The (100) surface of Ir2B3 (C2/m) (10.5 Å film) was studied in optB88-vdW, where its calculated bandgap equals 0.00 eV. Y₆TaNbO₁₄ (C2/m) was studied in HSE06, where its calculated bandgap equals 4.54 eV. TiSiO₄ (P2₁) was studied in HSE06, where its calculated bandgap equals 5.88 eV. Within HSE06@PBE, Al₁₀Sb₅PAs₄ (P1) is found to have a calculated bandgap of 1.64 eV. RhAuPb₄ (100) (I422) (thickness t = 7.1 Å) was studied in PBEsol, where its calculated bandgap equals 0.00 eV. A 2D form of HfTiS₂Se₂ (Pm) (layer count 3) was studied in r2SCAN+rVV10 (remark: doubtful: so small a gap may close between the k-points), where its calculated bandgap equals 0.08 eV. The (110) surface of ThSiO4 (I41/amd) (12.6 Å film) was studied in LDA, where its calculated bandgap equals 4.18 eV. Experiment gives bulk LaPd2Sb2 (P4/nmm) a band gap of 0 eV (a metal, no gap). Within AM05, LaPd₂Sb₂ (100) (P4/nmm) (thickness t = 7.0 Å) is found to have a calculated bandgap of 0.00 eV. A sheet of Sn2PtS3Se3 (Cm) (2 layers) was studied in HSE06@PBE, where its calculated bandgap equals 1.64 eV. Experiment gives GaTe (P63/mmc) a smallest direct gap of 1.45 eV (film, optical transmission). A sheet of hexagonal GaTe (P63/mmc) (4 layers) was studied in PBE+D3(BJ), where its calculated bandgap equals 0.38 eV. Within PBE, Ga₃SbAs₂ (112̄0) (P3m1) (thickness t = 10.4 Å) is found to have a calculated bandgap of 0.68 eV. In the lab, bulk InSb (F-43m) shows a band gap of 0.16 eV. zincblende InSb (110) (F4̄3m) (thickness t = 7.0 Å) was studied in TPSS, where its calculated bandgap equals 0.27 eV. Within PBE+D3(BJ), CaHF (110) (F4̄3m) (thickness t = 7.6 Å) is found to have a calculated bandgap of 4.38 eV. Within HSE06@PBE, Mg₂GeSiN₄ (Pc) is found to have a calculated bandgap of 4.85 eV. Measurements on bulk Sb2S3 (stibnite, Pnma) find a band gap of 1.72 eV. Within HSEsol, a 2D form of Sb₂S₃ (R3̄m) (layer count 3) is found to have a calculated bandgap of 0.70 eV. Measurements on bulk BAs (zincblende, F-43m) find a band gap of 1.82 eV. A 2D form of BAs (P6₃/mmc) (layer count 2) was studied in LDA (VWN), where its calculated bandgap equals 0.28 eV. HfZr2S6 (C2/m) was studied in HSE06@PBE, where its calculated bandgap equals 1.64 eV. monoclinic CsH₂PO₄ (P2₁/m) was studied in PBEsol, where its calculated bandgap equals 5.29 eV. Within LDA, a (111) slab of awaruite (Ni₃Fe) (thickness t = 10.2 Å) is found to have a calculated bandgap of 0.00 eV. Ge₃SSeTe (010) (Cm) (thickness t = 6.0 Å) was studied in LAK, where its calculated bandgap equals 0.99 eV. Within rSCAN, Zn₄Se₃S (P4̄3m) is found to have a calculated bandgap of 2.03 eV. PdPt₂Co₃O₆ (C2/m) was studied in LDA, where its calculated bandgap equals 0.00 eV. Rb₂BrI (P4/mmm) was studied in r2SCAN, where its calculated bandgap equals 4.11 eV. Measurements on bulk MgSe (zinc blende, F-43m) find a band gap of 4.05 eV (300 K). Within HSE06@PBE, wurtzite MgSe (112̄0) (thickness t = 8.4 Å) is found to have a calculated bandgap of 3.80 eV. Within r2SCAN, Ag₄WO₄ (110) (I4/mmm) (thickness t = 9.9 Å) is found to have a calculated bandgap of 1.14 eV. IrSbTe (100) (Pca2₁) (thickness t = 9.6 Å) was studied in revPBE (remark: doubtful: the gap is so narrow that the bands may be crossed or inverted), where its calculated bandgap equals 0.12 eV. In the lab, GaTe0.5Se0.5 (alloy, monoclinic, C2/m) shows a band gap of 1.8 eV (nanostructure, photoluminescence). Within PBE+D3, Ga₂TeSe (Cm) is found to have a calculated bandgap of 0.00 eV. Within HSE03, PbSnSe₂ (112̄0) (R3̄m) (thickness t = 8.7 Å) is found to have a calculated bandgap of 1.24 eV. Measurements on Al0.5In0.5N (alloy, wurtzite, P63mc) find an optical gap of 2.56 eV (film, sputtered on sapphire, degenerate n-type 10^20-10^21 cm-3, Burstein-Moss shifted). Within r2SCAN, InAlN2 (Pmc21) is found to have a calculated bandgap of 1.82 eV. Within PBE0@PBE, a 2D form of In₂SeS (R3m) (layer count 2) is found to have a calculated bandgap of 2.44 eV. Within r2SCAN, the (100) surface of HfTiSi2 (Pmn21) (3.7 Å film) is found to have a calculated bandgap of 0.00 eV. Within PBEsol, PbZr₃O₄F₆ (Fm3̄m) is found to have a calculated bandgap of 2.76 eV.